Computed values

r2SCAN meta-GGA run on La2ZnO4 (Pnma) finished: ΔH_f = -3.07 eV/atom
RPBE run on HoFe2Ge2 (I4/mmm), compare: elements (remark: 4f levels left out) finished: RPBE band gap = 0.00 eV; vs lab value: band gap 0 eV (metallic, no gap)